Crystal	Space group	Case	Functional	Remark	Result	measured
lead difluoride	Fm3̄m	-	vdW-DF-cx	-	K_0 73 GPa	bulk modulus = 63 GPa (at 296 K, from adiabatic elastic data)
CdI2-type cobalt dibromide	-	-	PBE+D3	D3 may have made this false	average volume per atom 23.7 Å^3/atom	-
D03 Fe₃Ga	-	-	MS2	-	unit-cell parameter a 5.703 Å	a = 5.812 Å
Mn₇SiO₁₂	I4₁/acd	-	PBE+D3	D3 may have made this false	formation energy -1.86 eV atom⁻¹	formation enthalpy = -4260 kJ/mol (braunite, 298.15 K)
diantimony trioxide	Fd3̄m	-	HSE06 hybrid DFT	-	unit-cell parameter a 11.491 Å	a = 11.162 Å (cubic)
indium(III) fluoride	R3̄c	at the r²SCAN equilibrium geometry	r2SCANh	-	calculated minimum direct energy gap 6.20 eV	band gap = 8.2 eV
wakefieldite (yttrium orthovanadate)	-	-	DFT (PBEsol)	without LO-TO splitting	highest optical phonon frequency at Γ 900 cm^-1	highest zone-centre phonon = 891 cm⁻¹ (powder, FT-Raman)
CaZn₂P₂	P3̄m1	at the r²SCAN equilibrium geometry	G₀W₀@r2SCAN	-	calculated energy gap 1.77 eV	-
Mg₃Al₂Si₃O₁₂	Ia3̄d	-	MS2	-	unit-cell parameter a 11.432 Å	a = 11.457 Å (diffraction)
zinc monoarsenide	Pbca	-	BEEF-vdW	-	formation energy -0.13 eV atom⁻¹	-
La4InSbS9	P41212	on the r2SCAN structure	HISS	-	calculated minimum direct energy gap 3.61 eV	optical gap = 2.07 eV
alpha-tungsten	-	-	vdW-DF3-opt2	-	K_0 318 GPa	bulk modulus = 311 GPa (bcc)
EuWO4	I41/a	-	HSE06+D3	D3 may have made this false	optical dielectric constant 3.92	electronic permittivity = 3.24 (scheelite type)
CsCl-type cesium auride	Pm3̄m	-	B3LYP	-	formation energy -0.60 eV atom⁻¹	-
PtPb	P6₃/mmc	-	revPBE	-	formation energy -0.22 eV atom⁻¹	formation enthalpy = -69 kJ/mol (give or take 0.034, by direct synthesis calorimetry)
ThOS	P4/nmm	-	optB86b-vdW	-	calculated energy gap 1.10 eV	optical gap = 2.22 eV (at an unstated temperature, by optical absorption, on a single crystal)
cubic strontium fluoride	-	-	BLYP	-	average volume per atom 17.2 Å^3/atom	volume = 15.54 Å³/atom (diffraction)
Cr₅B₃	I4/mcm	-	optB88-vdW	-	average volume per atom 9.2 Å^3/atom	volume = 9.91 Å³/atom (diffraction)
antifluorite dirubidium oxide	-	-	HSE06 hybrid DFT	-	calculated minimum direct energy gap 3.27 eV	-
rhombohedral TiF3	R-3c	-	HSE06 hybrid DFT	-	magnetization M 0.25 μ_B/atom	-
rock salt europium(II) selenide	-	-	B3LYP	-	magnetization M 3.50 μ_B/atom	saturation moment per atom = 3.35 μB (0 K)
Nd2Zr2O7	Fd-3m	-	BEEF-vdW	-	longitudinal sound speed 6.65 km/s; transverse sound velocity v_t 3.75 km/s; Debye temp. 512 K	Debye temperature = 514 K (pyrochlore, powder, calorimetric, heat capacity)
γ-cuprous iodide	-	-	revPBE+D3	-	unit-cell parameter a 5.937 Å	a = 6.06 Å (zincblende)
YAuGe	P63mc	-	rVV10	-	formation energy -0.80 eV atom⁻¹	-